Calculated properties

rhombohedral CdPbF6 (R-3) by WC -> computed band gap Eg 1.73 eV
tetragonal AlB3N4 (P-4m2) by HSE -> computed band gap Eg 4.77 eV
AgCoZnGa (F-43m) by MACE-MPA-0 (machine-learned potential) (remark: without LO-TO splitting) -> maximum zone-center phonon frequency (no LO-TO splitting) 170 cm⁻¹
orthorhombic Cu2InGaTe2Se2 (Fmm2) by r²SCAN -> E_form -0.44 eV/atom
orthorhombic ordered Ge0.25Si0.75O2 (Pmmm) by DD-r2SCANH -> computed Eg (direct) 7.979 eV
rhombohedral In3Al4P7 (R3m) by GGA-PBEsol (remark: without LO-TO splitting) -> maximum zone-center phonon frequency (no LO-TO splitting) 460 cm⁻¹
orthorhombic CrAu2 (Fmmm) by GGA-PBEsol -> magnetization M 0.00 μB/atom
ScInAl2N4 (C2/m) by GGA-PBEsol -> electron band mass 0.57 m_0
tetragonal Zn2SnSiN4 (I-4), -1% equibiaxial strain in (001) by HSE -> computed Eg (direct) 2.885 eV
cubic Co3Si (Fm-3m) by r²SCAN -> density 7.999 g/cm^3, average nearest-neighbour interatomic distance 2.399 Å, lattice constant a 5.541 Å, average Co-site bond length (8 nearest neighbors) 2.399 Å
tetragonal Ti2Ru4IrAl3 (P4mm) by PET-OMat-S (machine-learned potential) -> mean atomic volume 14.0 Å3/atom
monoclinic P2Se (P21/m), +0.75% equibiaxial strain in (001) by r2SCAN+D3(BJ) -> lattice constant a 5.324 Å, unit-cell edge length b 3.402 Å, c 7.406 Å, density 3.664 g/cm^3, average nearest-neighbour interatomic distance 2.273 Å, shortest Se–neighbor distance in the first coordination shell 2.320 Å
monoclinic Pd3CuAg2O6 (P2/m), fixed Pd3Ag2AuO6 cell by r²SCAN -> average nearest-neighbour interatomic distance 2.030 Å, average Cu-site bond length (4 nearest neighbors) 1.956 Å
SrPbBr4 (P4/mmm) by GGA-PBEsol -> C44 5.80 GPa, highest Gamma-point phonon wavenumber of the calculated cell 130.8 cm⁻¹, Poisson's ratio νH in the Hill approximation 0.359, longitudinal acoustic velocity (polycrystalline average) 3.036 km/s, transverse sound velocity vt of the polycrystalline aggregate 1.425 km/s, Debye characteristic temperature from elastic data 150.0 K
tetragonal SrReGe (P4/nmm) by GGA-PBEsol (remark: doubtful) -> mean atomic volume 24.1 Å3/atom
cubic AuCu (Pm-3m) by OFR2 -> mean atomic volume 14.3 Å3/atom; vs experimental value: AuCu (P4/mmm): volume 14.39 Å³/atom (diffraction)